{"formula": "double perovskite cesium sodium indium chloride", "case": "+0.8% (001) biaxial strain", "xc": "HSE06@PBE", "computed smallest direct gap [eV]": 4.530, "measured": "unstrained Cs2NaInCl6 (Fm-3m): optical gap 4.9 eV (powder, UV-vis absorption)"}
{"formula": "MgCdSn2O6", "sg": "R3", "case": "at p = 2.5 GPa", "xc": "DFT (r2SCAN)", "computed smallest direct gap [eV]": 2.574}